Simulation summary

formula  space group  system  method  remark  average volume per atom [Å³ per atom]  expt.
ordered RhCd$_{0.5}$Mg$_{1.5}$  #65  -  r2SCAN  -  16  -
CoCu$_2$In  #123  -  r2SCAN  doubtful: the run may have ended in a false, metastable or unconverged electronic or spin state  13  -
AlBaFGe  #129  -  HSE03  -  22  -
sodium tetraiodoaluminate  #82  -  SG4  doubtful: it relaxed to a cell whose proportions differ from the given one's by over 8%  49  NaAlI4 (Pnma): volume 41.29 Å³/atom (diffraction)
CoSiTa$_4$  #97  +0.8% uniaxial strain along [110]  r2SCAN+rVV10  -  16  -
NaAg4Cl5  I4/mmm  +0.75% uniaxial strain along [001]  PBEsol  -  21  -
BrH$_4$ILiNaO$_2$  #6  at 2 GPa  LDA  -  13  -
hexagonal Ti<sub>4</sub>MgC<sub>2</sub>P  #187  -  HISS  -  14  -
ZrVSn  P4/nmm  -  PET-MAD-S 1.6 (machine-learned potential)  -  20  -
ordered Ba$_{1.5}$Sr$_{0.5}$MgS$_3$  #8  -  r2SCAN+D4+SOC  -  27  -
ordered AuAlSe$_{1.5}$S$_{0.5}$  #6  -  r2SCAN+D3(BJ)  -  25  -
Ni$_2$Pt$_3$Ru  #156  -  HSE06  doubtful  14  -
Al$_2$CaGa$_4$  #139  -  BEEF-vdW  -  20  -
Ba2Ta2O7  Imma  -  SevenNet-l3i5 (machine-learned potential)  -  15  -
Au2Ge2BiSb  Pm  -  r2SCAN+SOC  -  23  -
Sc2S  P-3m1  +2.4% uniaxial strain along [1-100]  TM  -  21  -
CNTaV  #164  -  PBEsol  -  10  -
Ag$_3$CuTi$_2$  #187  +0.75% biaxial strain in the (11-20) plane  TM  -  16  -
CdCo$_6$In$_2$Sc$_3$  #12  -  PBEsol  -  14  -
barium metatantalate  #162  -  BLYP  -  17  -
GeLi$_2$Se$_2$Te  #44  +3% biaxial strain in the (001) plane  PBEsol  -  26  -
AgCuPbTe$_4$Zn  #82  -  PET-MAD-S 1.6 (machine-learned potential)  -  31  -
RuTa$_4$W  #123  -  r2SCAN  -  17  -
cadmium diarsenide  #98  +0.8% uniaxial strain along [001]  HSE06  -  26  -
AuCdGaTe$_3$  #1  -  B3LYP  -  34  -
FeSi  Pm-3m  at 3 GPa  LDA  -  10  -
AgAuPdSn  #119  -  HSE06  -  18  -
ZnMoS4  P2/c  -  SCAN+rVV10  doubtful: the cell isn't fully relaxed  20  -
CHf$_6$NO  #149  -  rev-vdW-DF2  -  15  -
ordered Ba$_{0.5}$Sr$_{0.5}$HfO$_3$  #146  -  CHGNet 0.3.0 (machine-learned potential)  -  16  -
Al$_2$ScZn  #216  -  r2SCAN  -  17  -
WMoGa  I4mm  -  r2SCAN  -  15  -